Calculated properties

When GaAl2N3 in P3m1 (+0.75% biaxial strain in the (10-10) plane) is calculated with DFT-PBE (remark: doubtful), the direction-averaged hole mass mh (harmonic mean) is 0.553 m_0. When Fe4P in Pm-3m, #221 is calculated with DFT-r2SCAN, the average DOS within approximately ±0.2 eV of the Fermi level is 0.647 states/eV per atom, the spin polarization near EF is -60.82 % and the largest on-site spin moment is 3.407 μB. We ran PET-OMat-S (machine-learned potential) on NbTaCN in P3m1, #156 and found that its mean atomic volume is 11.0 A^3/atom. We ran DFT-PBEsol on yttrium orthotantalate (YTaO4) in P-4m2, #115 and found that its calculated minimum direct band gap is 2.837 eV. As measured, YTaO4 (C2/c) has an optical gap of 5.0 eV (single crystal, absorption edge from Tauc plots of polarized transmittance). We ran PET-OMat-S (machine-learned potential) on TaSi4C5 in P3m1, #156 and found that its formation energy per atom is -0.10 eV/atom. When ordered MnPS1.5Se1.5 in R3, #146 is calculated with r²SCAN+rVV10, the largest on-site spin moment is 4.349 μB. Measurements on MnPS1.5Se1.5 (alloy, layered rhombohedral, MnPSe3 type, R-3) find an ordered moment of 4.37 μB (for Mn, 15 K, neutron magnetic PDF). We ran PW91 on CO2 in P3121 (remark: doubtful: it includes the strain energy of another functional's geometry) and found that its energy per atom referenced to the P41212 structure is 93.13 meV/atom. We ran SevenNet-0 (machine-learned potential) on B2 AuLu in Pm-3m, #221 (+1% biaxial strain in the (001) plane) and found that its mean atomic volume is 22.1 A^3/atom. In experiments on unstrained AuLu (Pm-3m), the volume is 21.35 Å³/atom (diffraction). When Al2PAs in Pmm2 is calculated with DFT (LDA) (remark: doubtful: it includes the strain energy of another functional's geometry), the formation energy per atom is -0.55 eV/atom. When Ni3Pt4Co in P4mm, #99 is calculated with DFT-PBE, the formation energy per atom is -0.05 eV/atom. We ran SevenNet-0 (machine-learned potential) on ZrScC2 in R-3m, #166 and found that its elastic modulus C44 is 129.6 GPa, its ν (Hill average) is 0.257, its polycrystalline P-wave velocity is 8.499 km/s, its S-wave velocity of the polycrystalline material is 4.861 km/s and its θD from the mean sound velocity is 680.5 K. When a sheet of GaSe is calculated with HSE06@PBE, the calculated bandgap is 2.61 eV. When rock-salt NbC in Fm-3m (+2.25% biaxial strain in the (001) plane, other dimensions held) is calculated with PET-OMat-S (machine-learned potential), the lowest Γ-point phonon frequency excluding acoustic modes (imaginary reported as negative) is 415.8 cm^-1. We ran PET-OMAD-S (machine-learned potential) on InGa2BAs4 in Pm, #6 and found that its formation energy per atom is -0.06 eV/atom. We ran DFT-PBEsol on ordered Mg0.5Zn0.5HfO3 in R3, #146 (remark: doubtful) and found that its direction-averaged hole mass mh (harmonic mean) is 2.198 m_0. When LiFeNbO4 in Imma (+4.5% shear strain between [100] and [010]) is calculated with DFT-PBE, the largest on-site spin moment is 3.613 μB, the energy relative to the unstrained structure is 2.064 meV/atom and the shear stress τ is 1.276 GPa. When W2TaN3 in P-6m2, #187 (+1% biaxial strain in the (0001) plane) is calculated with DFT-PBE, the average DOS within approximately ±0.2 eV of the Fermi level is 0.432 states/eV per atom, the energy relative to the unstrained structure is 3.783 meV/atom and the half-trace of the in-plane stress tensor (compression negative) is 6.232 GPa. We ran DFT-PBEsol on ordered Ga0.75Al0.25Sb in Cc, #9 and found that its mass density is 5.237 g/cm³, its mean distance to the closest neighbouring atom is 2.645 Å, its unit cell dimension a is 8.628 Å, its b lattice parameter is 14.95 Å, its lattice parameter c is 8.317 Å and its β (conventional cell) is 121.2 deg. We ran DFT-r2SCAN on ordered W0.5Mo0.5N in P63/mmc, #194 (+1.5% biaxial strain in the (0001) plane) and found that its average DOS within approximately ±0.2 eV of the Fermi level is 0.344 states/eV per atom, its energy relative to the unstrained structure is 10.19 meV/atom and its half-trace of the in-plane stress tensor (compression negative) is 10.51 GPa. When SnCdS2 in R-3m, #166 is calculated with PET-OMat-S (machine-learned potential), the mean atomic volume is 23.0 A^3/atom. When ordered Ga0.5Al0.5As in P-4m2, #115 (-1.5% biaxial strain in the (001) plane) is calculated with GFN1-xTB (tight binding), the energy relative to the unstrained structure is 2.680 meV/atom and the half-trace of the in-plane stress tensor (compression negative) is -1.279 GPa. When Ru3WO8 in Cmmm, #65 is calculated with MACE-MPA-0 (machine-learned potential), the bulk modulus B0 is 217 GPa. When titanium(III) nitride (TiN) (-3% uniaxial strain along [001]) is calculated with revPBE, the average DOS within approximately ±0.2 eV of the Fermi level is 0.396 states/eV per atom and the mean carrier speed at the Fermi energy is 7.398 10⁵ m/s. When Ta2O5 in Pmm2 is calculated with DFT-PBEsol, the direction-averaged hole mass mh (harmonic mean) is 1.839 m_0.